Computed values

Co3Pd (P-6m2) by EAM (force field) -> volume 12.2 Å³ per atom
SrPbTi2O6 (I4mm) by r2SCAN -> volume 12.3 Å³ per atom
CsCl-type ruthenium monoaluminide, under uniaxial strain of -1.5% in the [001] direction by PBEsol -> volume 13.1 Å³ per atom [measured: unstrained RuAl (Pm-3m): volume = 13.39 Å³/atom (diffraction)]
ordered W0.5Mo0.5S1.75Se0.25 (Pm), under uniaxial strain of -2% in the [010] direction by PBE+D3(BJ) -> volume 17.4 Å³ per atom